rev-vdW-DF2 gives PtHfS₄ (P2/m) ((100) biaxial strain, ε = +0.75%) a calculated smallest direct gap of 0.989 eV.

GLLB-SC gives alpha-Ga₂O₃ (R-3c) (biaxially strained by +2% in the (0001) plane, cell otherwise fixed) a calculated smallest direct gap of 4.413 eV. Measurements on unstrained Ga2O3 (α (corundum), R-3c) find a smallest direct gap of 5.3 eV.

PBE0@PBE gives ZnSiN₂ (P3m1) ((0001) biaxial strain, ε = +1.5%) a calculated smallest direct gap of 2.631 eV.

PBE predicts that Al₂ZnSe₄ (Fd-3m) (lattice parameters set to ZnMn₂Se₄ values) has a calculated smallest direct gap of 1.442 eV. When unstrained Al2ZnSe4 (I-4) is measured, the band gap is 3.52 eV (13 K, optical energy gap).

PBEsol predicts that RbYS2 (R-3m) (+1% biaxial strain in the (11-20) plane) has a calculated smallest direct gap of 2.878 eV.

GW (G0W0 from PBE) gives AlGa₂PAs₂ (I-4m2) ((100) biaxial strain, ε = -3.6%) a calculated smallest direct gap of 1.550 eV.

GW (G0W0 from LDA) predicts that MoSeTe (P6₃mc) (at 4 gigapascals) (remark: doubtful) has a calculated smallest direct gap of 1.667 eV.

HSE06 predicts that a sheet of InGaSSe (+1.5% biaxial strain in its plane) has a calculated smallest direct gap of 2.438 eV.

PBE0@PBE gives Li2PdO2 (Immm) (-2.25% uniaxial strain along [010]) a calculated smallest direct gap of 4.502 eV.

rVV10 predicts that alpha-GeSe (biaxially strained by +2% in the (100) plane, cell otherwise fixed) has a calculated smallest direct gap of 0.949 eV. When unstrained GeSe (orthorhombic layered, Pnma) is measured, the smallest direct gap is 1.21 eV (300 K, photoreflectance).

GW (G0W0 from PBE) predicts that Ti₂GeO₆ (C222) (+2.4% strain applied along the [100] axis) has a calculated smallest direct gap of 6.256 eV.

HSE06@PBE predicts that coesite (SiO₂) (C2/c) has a calculated smallest direct gap of 7.893 eV. Experimentally, SiO2 (P42/mnm) has an optical gap of 8.75 eV (single crystal, 290 K, optical absorption threshold).